Within DFT-LDA, ThTe2 (P-3m1) (compare: structure) is found to have a theoretical E_g (LDA) of 1.26 eV. Na3La3Mo20S46 (P1) (compare: mixture) was studied in DFT-LDA, where its theoretical E_g (LDA) equals 0.61 eV. Experiment gives La2Rh3Ge5 (Ibam) a band gap of 0 eV (a metal, no gap). La2Rh3Ge5 (Ibam) (compare: mixture) was studied in DFT-LDA, where its theoretical E_g (LDA) equals 0.00 eV. Within DFT-LDA, LuAlO3 (R-3, rhombohedral) (compare: mixture) is found to have a theoretical E_g (LDA) of 4.47 eV. Within DFT-LDA, Gd(OH)3·H2O (P21, monoclinic) (compare: mixture) is found to have a theoretical E_g (LDA) of 3.79 eV.